With PBEsol, we obtain for MgZnO2 [P-4m2] a calculated density of 4.263 g/cc, a nearest-neighbor distance averaged over all atoms of 1.971 Å, a mean nearest-neighbour (NN) distance of zinc for a coordination number of 4 of 1.982 Å and a mean nearest-neighbour (NN) distance of magnesium for a coordination number of 4 of 1.967 Å. Calculations on MgS2 [R-3m] with r²SCAN yield a calculated density of 2.385 g/cc, a nearest-neighbor distance averaged over all atoms of 2.257 Å and an average distance between each S atom and its closest neighbour of 2.089 Å. Calculations on Ca1 Ga1 Mg1 O6 Pt1 [R3, no. 146] with r²SCAN yield a calculated density of 6.481 g/cc, a nearest-neighbor distance averaged over all atoms of 2.000 Å, a length of lattice vector a of 5.309 Å, a c of 13.39 Å, a mean nearest-neighbour (NN) distance of magnesium for a coordination number of 6 of 2.132 Å and a mean nearest-neighbour (NN) distance of calcium for a coordination number of 6 of 2.362 Å. With PBEsol, we obtain for Ge4SSe3 [Pmmm] a calculated density of 5.558 g/cc, a nearest-neighbor distance averaged over all atoms of 2.734 Å, a length of lattice vector a of 3.893 Å, a length of lattice vector b of 5.510 Å, a c of 7.793 Å and a ⟨d⟩ from the Ge site to its 6 NNs of 2.755 Å. Calculations on BaTiN2 [P4/nmm] with r²SCAN yield a calculated density of 5.546 g/cc, a nearest-neighbor distance averaged over all atoms of 2.136 Å, a length of lattice vector a of 3.985 Å, a c of 8.039 Å and a ⟨d⟩ from the Ti site to its 5 NNs of 2.036 Å. Calculations on Ca1 N2 Pb1 [I-42d, no. 122] with r²SCAN yield a calculated density of 6.588 g/cc, a nearest-neighbor distance averaged over all atoms of 2.240 Å, a length of lattice vector a of 5.743 Å, a c of 8.415 Å and a ⟨d⟩ from the Pb site to its 4 NNs of 2.191 Å. As measured, FePt2Cu (P4/mmm) has a density of 14.9 g/cm³ (tulameenite) and a = 3.891, c = 3.577 Å (X-ray diffraction). Calculations on tulameenite (FePt2Cu) with r²SCAN yield a calculated density of 15.46 g/cc, a nearest-neighbor distance averaged over all atoms of 2.650 Å, a length of lattice vector a of 2.764 Å, a c of 7.165 Å and a ⟨d⟩ from the Cu site to its 12 NNs of 2.691 Å. Calculations on Pb5 S1 Se1 Te3 [Cm, no. 8] with HSE06 yield a calculated density of 7.918 g/cc, a nearest-neighbor distance averaged over all atoms of 3.022 Å, a length of lattice vector a of 14.85 Å, a length of lattice vector b of 4.475 Å, a c of 11.06 Å and an angle between the a and c axes of the conventional cell of 119.1 deg. Calculations on In3AlN4 [R-3m] with PBEsol yield a calculated density of 7.750 g/cc, a nearest-neighbor distance averaged over all atoms of 2.230 Å, a length of lattice vector a of 3.178 Å, a c of 31.41 Å and a ⟨d⟩ from the In site to its 6 NNs of 2.296 Å. Calculations on Al2 Hf1 Si1 [I-4m2, no. 119] with r²SCAN yield a calculated density of 6.745 g/cc, a nearest-neighbor distance averaged over all atoms of 2.743 Å, a length of lattice vector a of 3.880 Å, a c of 8.523 Å and a ⟨d⟩ from the Hf site to its 12 NNs of 2.836 Å. With r²SCAN, we obtain for ordered Mg0.75Zn0.25Se [Amm2, no. 38] a calculated density of 3.714 g/cc, a nearest-neighbor distance averaged over all atoms of 2.515 Å, a length of lattice vector a of 4.151 Å, a length of lattice vector b of 8.314 Å, a c of 11.77 Å and a ⟨d⟩ from the Mg site to its 4 NNs of 2.563 Å. With r²SCAN, we obtain for Cs2Au2Se3S [Amm2] a calculated density of 6.019 g/cc, a nearest-neighbor distance averaged over all atoms of 2.751 Å, a length of lattice vector a of 3.715 Å, a length of lattice vector b of 11.58 Å, a c of 11.92 Å and a ⟨d⟩ from the Cs site to its 14 NNs of 3.843 Å.